Sr2RhAuN (P4/mmm, no. 123); r2SCAN meta-GGA; cell volume per atom 21.9 Å3/atom
Pd4Pt5Ga4 (I4/m); r2SCAN meta-GGA; cell volume per atom 14.8 Å3/atom
K4CuP2S8 (P-1); r2SCAN+rVV10; cell volume per atom 25.1 Å3/atom
Ni5Pd3 (P4/mmm, no. 123); r2SCAN meta-GGA; cell volume per atom 12.3 Å3/atom
FrBi(CO3)2 (C2/c, no. 15); r2SCAN meta-GGA; cell volume per atom 16.2 Å3/atom
VRhPtZn (P4mm, no. 99); r2SCAN meta-GGA; cell volume per atom 13.8 Å3/atom
MoNi15Al4 (P4/mmm, no. 123); r2SCAN meta-GGA; cell volume per atom 11.1 Å3/atom
Rh2PtB2 (Cc, no. 9); r2SCAN meta-GGA; cell volume per atom 11.4 Å3/atom
BaZnAm2S5 (I4/mcm, no. 140); r2SCAN meta-GGA; cell volume per atom 23.0 Å3/atom
ThCd2Sn (P4/mmm); r2SCAN meta-GGA; cell volume per atom 25.9 Å3/atom
Ba2NiIrSi2 (P-4m2); r2SCAN+rVV10; cell volume per atom 26.7 Å3/atom
C12H12FeO6 (P21/c); r2SCAN+rVV10; cell volume per atom 9.3 Å3/atom
EuPb3 (Pm-3m); r2SCAN meta-GGA; cell volume per atom 30.0 Å3/atom [lab value: volume = 29.74 Å³/atom (diffraction)]
Cu6MgOF11 (P1); r2SCAN meta-GGA; cell volume per atom 11.8 Å3/atom
AmHf(BO3)2 (R-3c, no. 167); r2SCAN meta-GGA; cell volume per atom 12.2 Å3/atom
Sr4RhCu3 (Pmm2, no. 25); r2SCAN meta-GGA; cell volume per atom 27.6 Å3/atom